Computed values

crystal	symmetry	system	functional	remark	result	experimental value
CrNi14Cu	P4/mmm	neutral N interstitial, 32-atom cell, from the pure elements	r²SCAN-L	doubtful: it includes the strain energy of another functional's geometry	formation energy 0.53 eV	-
InAl₄As₃Sb₂ (010) surface	#44	8.4 Å thick layer	HSE12s	doubtful: it includes the strain energy of another functional's geometry	surface energy σ 0.67 J/m²	-
zinc hexafluorostannate (101̄0) surface	#148	7.6 Å thick layer	WC	-	calculated E_gap 1.73 eV	-
Be₁₇Hf₂	#166	neutral vacant Be site (12-fold site), 38 atoms/cell	LDA	-	near-Fermi-level density of states (DOS, window half-width ≈ 0.4 eV) 0.182 states/eV per atom	-
BaScIrO₆ (112̄0) surface	#149	8.0 Å thick layer	r2SCAN	-	surface energy σ 0.73 J/m²	-
Ba2Sr3Pd	Immm	-	SevenNet-0 (machine-learned potential)	-	enthalpy of formation -0.27 eV per atom	-
HfZrBiSb	#164	-	PBEsol	-	mean atomic volume 24.7 Å^3/atom	-
Sn₄Si₄CGe₇	#1	Sb-for-Si substitution (site 4 of 4), substitution level 1/8	HSE06	-	calculated gap between the highest occupied and lowest unoccupied levels 0.000 eV	-
Ag₂PbMnCl₆ (112̄0) surface	#148	13.3 Å thick layer	HSE06	-	ionization potential 7.31 eV	-
Sc₆CN₂	-	slab cut parallel to the (100) plane, approximately 14 Å thick, indexed in the ordered unit cell, with Al on the outermost Sc sites	HSE06	-	near-Fermi-level density of states (DOS, window half-width ≈ 0.2 eV) 0.348 states/eV per atom	-
La₂Nb₂₅C₂₇	#166	distant dopant pair	HSE06	doubtful: it includes the strain energy of another functional's geometry	pair interaction energy E_int (negative values indicate attraction) -0.302 eV	-
Sr₃Pd₇In₂	#166	Ba-for-Sr substitution (20-fold site), substitution level 1/12	PBEsol	-	near-Fermi-level density of states (DOS, window half-width ≈ 0.4 eV) 0.430 states/eV per atom	-
In₄Al₂P₃SbAs₂	#146	-	PET-OMAD-S (machine-learned potential)	-	mean atomic volume 25.8 Å^3/atom	-
BaHf₂O₅	#12	Ca-for-Ba substitution (12-fold site), substitution level 1/6	r²SCAN+SOC	-	calculated largest gap near EF 4.130 eV; calculated gap between the highest occupied and lowest unoccupied levels 4.130 eV	-
zirconium diselenide	#194	Sb-for-Se substitution (site 2 of 2), substitution level 1/24	rVV10	-	near-Fermi-level density of states (DOS, window half-width ≈ 0.4 eV) 0.433 states/eV per atom	-
tungsten mononitride	#109	-	HSE06	-	mean atomic volume 10.0 Å^3/atom	WN (P-6m2): volume 10.23 Å³/atom (diffraction)
In₆AsSb₅ (010) surface	#38	8.9 Å thick layer	EV93	-	near-Fermi-level density of states (DOS, window half-width ≈ 0.2 eV) 0.452 states/eV per atom	-
gallium monoxide (010) surface	#71	7.9 Å thick layer	HISS	-	electron affinity (EA) 2.35 eV	-
TiSnO₄	#109	-	r2SCAN	-	effective mass of electrons 1.05 m₀	-
TaGa2Al	I4/mmm	(100) surface, 3.8 Å film	HSE03	-	vacuum work function 4.20 eV	-
WRh₂	#11	-	WC	-	near-Fermi-level density of states (DOS, window half-width ≈ 0.4 eV) 0.724 states/eV per atom	-
Y₇Au₂Te₂	#44	Ag-for-Au substitution, substitution level 1/6	PET-MAD-S 1.6 (machine-learned potential)	-	substitution energy E_sub 1.42 eV	-
TaMoN	P4/nmm	(101) surface, 11.4 Å film	PBEsol	doubtful	near-Fermi-level density of states (DOS, window half-width ≈ 0.2 eV) 0.515 states/eV per atom	-
MgBeSi₂AsP₃	#1	-	HSE06	-	calculated E_gap 1.84 eV	-